{"compound": "HgZn3Te4", "space_group": "Cm, #8", "method": "DFT (PBEsol)", "E_f [eV per atom]": -0.33}
{"compound": "CaCoNbO5", "space_group": "C2/c, #15", "method": "PBE+U", "E_f [eV per atom]": -2.62}
{"compound": "Fe2SnBiO6", "space_group": "R3, #146", "method": "PBE+U", "E_f [eV per atom]": -1.72}
{"compound": "C5Si7", "space_group": "P3m1, #156", "method": "DFT (PBE)", "E_f [eV per atom]": 0.48}
{"compound": "ScTaO4", "space_group": "P-4m2, #115", "method": "MACE-MPA-0 (machine-learned potential)", "E_f [eV per atom]": -3.21}
{"compound": "Hf2Nb3N5", "space_group": "P-6m2, #187", "method": "DFT (PBEsol)", "remark": "doubtful: it includes the strain energy of another functional's geometry", "E_f [eV per atom]": -1.40}
{"compound": "Nb4C3N", "space_group": "Pm-3m", "method": "PET-OMAD-S (machine-learned potential)", "E_f [eV per atom]": -0.77}
{"compound": "Ta2SiC", "space_group": "P4/mmm, #123", "method": "DFT (PBE)", "E_f [eV per atom]": 0.09}
{"compound": "WMoS2Se2", "space_group": "P-6m2, #187", "method": "MACE-MPA-0 (machine-learned potential)", "remark": "doubtful: it includes the strain energy of another functional's geometry", "E_f [eV per atom]": -0.71}
{"compound": "SnGeSiN4", "space_group": "Pm, #6", "method": "r2SCAN meta-GGA", "remark": "doubtful: it includes the strain energy of another functional's geometry", "E_f [eV per atom]": -0.38}
{"compound": "TiNbN2", "space_group": "P321, #150", "method": "DFT (PBE)", "remark": "doubtful: it includes the strain energy of another functional's geometry", "E_f [eV per atom]": -1.48}
{"compound": "RuFeNiSi6", "space_group": "Imm2", "method": "MACE-MPA-0 (machine-learned potential)", "E_f [eV per atom]": -0.36}
{"compound": "TaMo3Te8", "space_group": "P-6m2, #187", "method": "vdW-DF-cx", "remark": "doubtful: it includes the strain energy of another functional's geometry", "E_f [eV per atom]": -0.27}
{"compound": "fluorite-type SiO2", "expt.": "SiO2 (P3121): formation enthalpy = -910.9 kJ/mol, or -3.147 eV/atom (298 K, Kubaschewski thermochemical tables)", "method": "r2SCAN+D3(BJ)", "remark": "doubtful: it includes the strain energy of another functional's geometry", "E_f [eV per atom]": -1.68}
{"compound": "TiGeO4", "space_group": "P-421m", "method": "AM05", "E_f [eV per atom]": -2.38}
{"compound": "ScGeSe2I", "space_group": "I-4m2", "method": "DFT-LDA", "E_f [eV per atom]": -0.90}
{"compound": "YAlGa2N4", "space_group": "Pm, #6", "method": "DFT (PBE)", "E_f [eV per atom]": -0.81}
{"compound": "WMo2VS8", "space_group": "Pm, #6", "method": "DFT (PBE)", "remark": "doubtful: it includes the strain energy of another functional's geometry", "E_f [eV per atom]": -0.78}
{"compound": "Zn3SSe2", "space_group": "I-4m2, #119", "method": "MACE-MPA-0 (machine-learned potential)", "E_f [eV per atom]": -0.75}
{"compound": "CsYMn2O6", "space_group": "P-6m2, #187", "method": "DFT (PBE)", "E_f [eV per atom]": -1.80}
{"compound": "cubic BaF2", "space_group": "Fm-3m", "expt.": "formation enthalpy = -1192 kJ/mol (cubic)", "method": "r2SCAN meta-GGA", "E_f [eV per atom]": -4.15}
{"compound": "Li4Ni3WO8", "space_group": "R-3m, #166", "method": "PBE+U", "E_f [eV per atom]": -1.89}
{"compound": "Ni2Pd2GeSi3", "space_group": "Pm", "method": "DFT (PBEsol)", "E_f [eV per atom]": -0.54}
{"compound": "SnReSSe3", "space_group": "P3m1", "method": "SevenNet-0 (machine-learned potential)", "remark": "doubtful: it includes the strain energy of another functional's geometry", "E_f [eV per atom]": -0.10}
{"compound": "TlRbAu2O4", "space_group": "Amm2", "method": "DFT-LDA", "remark": "doubtful: it relaxed to a cell whose proportions differ from the given one's by over 8%", "E_f [eV per atom]": -0.78}
{"compound": "BaSrAl8", "space_group": "Cmmm, #65", "method": "DFT (PBE)", "E_f [eV per atom]": -0.23}
{"compound": "YZrPt2", "space_group": "Amm2", "method": "DFT (PBEsol)", "E_f [eV per atom]": -1.10}
{"compound": "EuAl2S4", "space_group": "Cccm, #66", "method": "PBE+U", "E_f [eV per atom]": -1.73}
{"compound": "Al4Ga3P5As2", "space_group": "R3m, #160", "method": "PW91", "E_f [eV per atom]": -0.55}
{"compound": "TiTaGe2", "space_group": "R-3m, #166", "method": "MACE-MPA-0 (machine-learned potential)", "E_f [eV per atom]": -0.25}
{"compound": "SrCaHf2O6", "space_group": "Pmm2, #25", "method": "DFT (PBEsol)", "E_f [eV per atom]": -3.43}
{"compound": "AlGaP2", "space_group": "F-43m, #216", "method": "DFT (PBE)", "E_f [eV per atom]": -0.53}